First-principles data

crystal, symmetry, case, functional, remark, result, lab value
K1 Ni2 Se2, "I4/mmm, tetragonal", "rubidium atom occupying a potassium lattice site, site fraction 1/5", DFT (PBEsol), -, density of states N(E) averaged over approximately E_F ± 0.4 eV 1.051 states/eV per atom, -
As2 Fe2 K1, "I4/mmm, tetragonal", -, DFT-LDA, -, density of states N(E) averaged over approximately E_F ± 0.2 eV 0.885 states/eV per atom; DOS spin polarization near E_F -66.71 %; maximum local spin moment 0.975 μB, -
O6 Se2 Sn1, "Pa-3, cubic", -, DFT (PBE), -, cell parameter a 8.385 Å, "a = 8.172 Å (single crystal, single-crystal X-ray diffraction)"
K2As2SnS6, P-3, -, GW (G0W0 from PBE), -, calculated band-gap energy 2.31 eV, "band gap 1.89 eV (powder, diffuse reflectance)"
In1 Sb1 Te3, "R3m, rhombohedral", -, PBE+D3(BJ), -, cell parameter a 4.264 Å; lattice constant c 29.09 Å; D_calc 6.735 g/cm3; mean distance to the closest neighbouring atom 2.976 Å; mean interlayer d-spacing 9.696 Å, -
ordered RuGe0.5Si0.5, "P21, monoclinic", -, DFT (PBE), -, "cell parameter a 4.807 Å; lattice constant b 4.816 Å; lattice constant c 4.824 Å; D_calc 9.006 g/cm3; mean distance to the closest neighbouring atom 2.432 Å; ∠(a, c) of the conventional cell 90.97 deg", -
CoPd, C2/m, "(001) surface, 17.5 Å film", MACE-MPA-0 (machine-learned potential), -, γ_surf 1.70 J m⁻², -
ordered Sn0.25Si0.25Ge0.5, "P3m1, trigonal", -, DFT-LDA, doubtful, density of states N(E) averaged over approximately E_F ± 0.2 eV 0.077 states/eV per atom, -
Hf1 Pd1 Si1, "Pnma, orthorhombic", "neutral palladium vacancy, 24-site supercell", HSEsol, -, calculated electronic gap between occupied and empty levels 0.000 eV, -
rhombohedral antimony(0001) surface, -, 11.1 Å thick film, PBE+D4, -, density of states N(E) averaged over approximately E_F ± 0.2 eV 0.073 states/eV per atom, -
ordered Hf0.5Zr0.5Si(100) surface, "Pmn21, orthorhombic", 3.8 Å thick film, DFT (PBEsol), -, mean distance to the closest neighbouring atom 2.558 Å; height difference between the highest and lowest nuclei in the film 2.122 Å; smallest interatomic separation 2.417 Å, -
CuPt-ordered Ga2AsSb, R3m, "(11-20) surface, 4.2 Å film", DFT-LDA, -, IP 5.14 eV, -
ordered Si0.5Ge0.5, "P3m1, trigonal", "antimony atom occupying a germanium lattice site (site 5 of 6), site fraction 1/18", DFT (PBE), doubtful: it includes the strain energy of another functional's geometry, substitutional energy 1.07 eV, -
VCl3, R-3, "sheet, 2 layers", PBE+D3(BJ), -, density of states N(E) averaged over approximately E_F ± 0.2 eV 0.958 states/eV per atom; DOS spin polarization near E_F 100 %; maximum local spin moment 1.793 μB, -
B20 CoSi, P213, "Sn substituting for Si, 1 in 16", LAK, -, calculated electronic gap between occupied and empty levels 0.000 eV, -
VTaC2, R-3m, "Mo substituting for V, 14.3% Mo", DFT (PBEsol), -, density of states N(E) averaged over approximately E_F ± 0.4 eV 0.429 states/eV per atom, -
ordered Mg0.75Zn0.25O, "C2/m, monoclinic", -, r2SCAN meta-GGA, -, cell parameter a 9.884 Å; lattice constant b 2.983 Å; lattice constant c 5.162 Å, -
Bi3 Sb1 Te6, "Pm, monoclinic", -, PBE+D3(BJ), -, formation energy per atom -0.19 eV atom⁻¹, -
ZrTa2C3, Immm, "(001) surface, 4.8 Å film", AM05, -, electron work function 4.07 eV, -
rubidium hexafluoroarsenate(11-20) surface, "R-3, rhombohedral", 7.8 Å thick film, DFT (PBE), -, electron affinity (EA) 4.29 eV, -
As2 Ge2 Te5, "P-3m1, trigonal", "bismuth atom occupying a tellurium lattice site (next to 6 Ge), site fraction 1/20", DFT-LDA, -, calculated widest DOS gap near the Fermi level E_F 0.225 eV; calculated electronic gap between occupied and empty levels 0.000 eV, -
Ge3Sn3N8, P-6, "Al substituting for Ge, 1 in 6", DFT (PBEsol), doubtful, total spin magnetic moment of the cell 0.063 μB; maximum local spin moment 0.010 μB, -
orthorhombic tridymite (silicon dioxide), "C2221, orthorhombic", -, DFT (PBEsol), -, cell volume per atom 15.4 A^3/atom, volume 15.08 Å³/atom (diffraction)
C3 Ge2 Si7, "Cm, monoclinic", "neutral silicon vacancy (site 7 of 7), 36-site supercell", DFT-LDA, doubtful, total spin magnetic moment of the cell 0.010 μB, -
Sc2AlGaO6, Cm, -, DFT (PBEsol), -, calculated band-gap energy 2.74 eV, -
ordered InAs0.75P0.25, "Cm, monoclinic", -, DFT (PBE), -, "D_calc 5.191 g/cm3; mean distance to the closest neighbouring atom 2.628 Å; cell parameter a 16.03 Å; lattice constant b 4.317 Å; lattice constant c 7.473 Å; ∠(a, c) of the conventional cell 117.8 deg", -
Cr1 Sb2 Ti1, "P-3m1, trigonal", -, DFT (PBEsol), -, Debye temperature from elastic wave velocities 330.8 K, -
Bi1 Ga1 Ni1 Zn1, "P3m1, trigonal", -, RPBE, -, density of states N(E) averaged over approximately E_F ± 0.2 eV 0.367 states/eV per atom; ⟨v_F⟩ 8.252 10⁵ m/s, -
As2 Ga3 Sb1(100) surface, "I-4m2, tetragonal", 8.2 Å thick film, DFT (PBE), -, IP 4.53 eV, -
trigonal LN(11-20) surface, -, 5.2 Å thick film, HSE06@PBE, -, electron affinity (EA) 2.71 eV, LiNbO3 (R3c): electron affinity 1.5 eV
rhombohedral perovskite lanthanum aluminum oxide(11-20) surface, -, 5.4 Å thick film, r2SCAN+D4, -, γ_surf 1.54 J m⁻², -
N3 Nb1 Ta5, "Cm, monoclinic", "oxygen atom occupying a nitrogen lattice site (site 2 of 2), site fraction 1/9", vdW-DF-cx, -, density of states N(E) averaged over approximately E_F ± 0.4 eV 0.416 states/eV per atom, -